DFT results

Crystal, Space group, System, Method, Remark, Result, lab value
Sn2CuAgNi4, P4/mmm, -3% (100) biaxial strain, SevenNet-l3i5 (machine-learned potential), -, energy difference ΔE with respect to the unstrained lattice 15.28 meV per atom; mean biaxial stress (tension positive) -6.165 GPa, -
Ti2MoVSi4, Pmm2, +3% biaxial strain in the (010) plane, DFT (PBE), -, mean density of states in a window of roughly ±0.2 eV centred on E_F 0.721 states/eV per atom; energy difference ΔE with respect to the unstrained lattice 15.26 meV per atom; mean biaxial stress (tension positive) 4.824 GPa, -
NbAlO4, P-4m2, -, SevenNet-0 (machine-learned potential), -, V/N 10.1 A^3/atom, -
AuNiSn2, P-6m2, -1.2% biaxial strain in the (0001) plane, AM05, -, V/N 19.3 A^3/atom, -
chalcopyrite LiGaTe2, I-42d, -, GLLB-SC, -, conduction-band effective mass 0.54 mₑ, -
h-BN, P63/mmc, +2.25% shear strain between [11-20] and [1-100], DFT (PBE), -, calculated smallest valence-to-conduction band gap at the same k-point 3.497 eV, "BN (hexagonal (h-BN), P63/mmc): smallest direct gap = 6.45 eV (film, doped, 300 K, photocurrent excitation spectroscopy)"
Pd2CuIn, P-6m2, at 4 GPa, r2SCAN meta-GGA, -, lattice parameter along the a axis 2.916 angstrom; c-axis lattice parameter 16.88 angstrom; ρ_calc 10.45 g cm⁻³; nearest-neighbor distance averaged over all atoms 2.646 angstrom; mean bond length between the In site and its 12 nearest neighbours 2.818 angstrom, -
Cu2BaPI, I4mm, at the lattice parameters of BaCu2PBr, DFT (PBE), -, calculated E_gap 0.26 eV, -
ZnCd3Se2Te2, P3m1, [0001] axis strained uniaxially by -3%, SevenNet-0 (machine-learned potential), -, V/N 31.1 A^3/atom, -
hcp Ag, -, -, DFT (PBE), -, mean density of states in a window of roughly ±0.2 eV centred on E_F 0.278 states/eV per atom; mean carrier speed at the Fermi energy 13.45 10⁵ m/s, -
Ga8P3As5, P2, [100] axis strained uniaxially by -0.75%, MS2, -, calculated E_gap 1.40 eV, -
Cr4FeMgO8, Imm2, [100] axis strained uniaxially by -0.75%, DFT (PBE), -, net spin moment 0.29 μB per atom, -
Hg2Cd4SeS5, P3m1, -, DFT-LDA, -, V/N 24.9 A^3/atom, -
Ni3IrGeSi3, Pm, -, DFT (PBE), -, V/N 13.2 A^3/atom, -
GeO2, I41/amd, -, HSE06@PBE, -, calculated smallest valence-to-conduction band gap at the same k-point 4.778 eV, "GeO2 (rutile, P42/mnm): band gap = 4.6 eV (single crystal, spectroscopic ellipsometry)"
wurtzite GaN, P6_3mc, +0.75% (0001) biaxial strain, DFT (PBE), -, V/N 11.9 A^3/atom, unstrained GaN (P63mc): volume = 11.52 Å³/atom (diffraction)
zinc-blende AlP, F-43m, at 3 GPa, RPBE+D3, -, V/N 19.9 A^3/atom, -
Ba2YNbO6, Fm-3m, +1.5% biaxial strain in the (110) plane, r2SCAN meta-GGA, -, static dielectric constant ε_0 68.0, unstrained Ba2YNbO6 (Fm-3m): static permittivity = 33 (at 1 MHz)
Sn2Ge3Si3, P3m1, 2 GPa, DFT-LDA, without LO-TO splitting, highest-frequency Γ mode without LO–TO splitting 433 cm^-1, -
Pd2PtFe9, P4/mmm, -, DFT (PBEsol), -, net spin moment 2.09 μB per atom, -
MnTe, -, atomically thin sheet, DFT (PBEsol), -, near-E_F spin polarization 60.13 %; maximum local spin moment 1.587 μB, -
PbZnSSe, R3m, -, r2SCAN meta-GGA, -, calculated smallest valence-to-conduction band gap at the same k-point 1.055 eV, -
Ni2Ag3Cu2Ga, Pmmm, -1% biaxial strain in the (001) plane, PET-OMat-S (machine-learned potential), -, V/N 14.0 A^3/atom, -
Li3P, Fm-3m, -, DFT (PBEsol), -, Hill-averaged Poisson ratio 0.171; polycrystalline longitudinal sound velocity 7.696 km s⁻¹; S-wave velocity of the polycrystalline material 4.848 km s⁻¹; elastic-constant Debye temperature T_D 674.5 K, -